MoSnSe4 (P-3m1) by optB88-vdW -> atomic volume 24.0 Å³ per atom
bcc iron by PBE -> atomic volume 11.4 Å³ per atom [measured: volume = 11.73 Å³/atom (diffraction)]
Nb2LiKO6 (R32) by PBEsol -> atomic volume 11.9 Å³ per atom
lead sulfide (I4/mmm) by rev-vdW-DF2 -> atomic volume 26.5 Å³ per atom [measured: PbS (Fm-3m): volume = 25.86 Å³/atom (120 K, diffraction)]
scandium tantalate (Cmc2_1), +0.8% (100) biaxial strain by SevenNet-l3i5 (machine-learned potential) -> atomic volume 13.2 Å³ per atom
VBaI6O18 (P1) by PBE+U -> atomic volume 16.6 Å³ per atom
Cr2BiAuO6 (Pmm2) by PBEsol -> atomic volume 12.1 Å³ per atom
AlCr2B2 (Cmmm), +1% (100) biaxial strain by PET-OMat-S (machine-learned potential) -> atomic volume 9.6 Å³ per atom
half-Heusler PdMnSb (F-43m) by PBEsol -> atomic volume 19.1 Å³ per atom [measured: volume = 20.16 Å³/atom (diffraction)]
Li3SbTe4 (Pmm2) by PET-OMat-S (machine-learned potential) -> atomic volume 33.0 Å³ per atom
AlInSc3N5 (R3m) by SevenNet-0 (machine-learned potential) -> atomic volume 11.1 Å³ per atom
tin monoxide (F-43m) by rVV10 -> atomic volume 20.7 Å³ per atom [measured: SnO (P4/nmm): volume = 17.48 Å³/atom (diffraction)]
SnIn4Ag3 (Pm), under uniaxial strain of -1% in the [001] direction by LDA -> atomic volume 21.6 Å³ per atom
SnTiO4 (Pnc2), under uniaxial strain of -1.6% in the [010] direction by PBE -> atomic volume 11.5 Å³ per atom
Au2NdGe2 (I4/mmm) by PBEsol -> atomic volume 20.0 Å³ per atom
MoRuN2 (R-3m), 8 GPa by r2SCAN -> atomic volume 9.7 Å³ per atom
NiAg2 (Immm) by r2SCAN -> atomic volume 14.9 Å³ per atom
aluminum (P6/mmm) by PET-OMat-S (machine-learned potential) -> atomic volume 17.1 Å³ per atom [measured: Al (Fm-3m): volume = 16.41 Å³/atom (diffraction)]
SrHfH6 (R-3m) by PBE -> atomic volume 8.4 Å³ per atom
Zr2Hf2CN2 (R3m) by SevenNet-l3i5 (machine-learned potential) -> atomic volume 14.1 Å³ per atom
ordered Ge0.75Si0.25 (P3m1) by PBE -> atomic volume 22.9 Å³ per atom
lanthanum ferrite (R-3c), spin polarisation off by PBEsol -> atomic volume 10.8 Å³ per atom [measured: LaFeO3 (Pnma): volume = 12.14 Å³/atom (275 K, diffraction)]
Sn2Mn3V3 (P-6m2), -0.8% (0001) biaxial strain by PBEsol -> atomic volume 14.0 Å³ per atom
NbHf2Pb3O9 (P4/mmm) by r2SCAN -> atomic volume 13.8 Å³ per atom
Sr2HfNbO6 (I4/m) by PBE -> atomic volume 13.7 Å³ per atom
Zr2Sr2P3Cl3 (Amm2), 2 GPa by PBE -> atomic volume 23.6 Å³ per atom
GaAlN2 (P-6m2) by LAK -> atomic volume 10.7 Å³ per atom
NiTlBe3F9 (P-6c2) by PBE+U -> atomic volume 13.7 Å³ per atom
WTi (Pm-3m) by PET-OMat-S (machine-learned potential) -> atomic volume 16.1 Å³ per atom
Co11Ru (Pmm2), -2% (001) biaxial strain by PBE -> atomic volume 10.9 Å³ per atom
rock-salt LaN (Fm-3m), +1% biaxial strain in the (001) plane by r2SCAN -> atomic volume 18.8 Å³ per atom [measured: unstrained LaN (Fm-3m): volume = 18.62 Å³/atom (diffraction)]
GaPb (I-4m2) by PBE -> atomic volume 26.7 Å³ per atom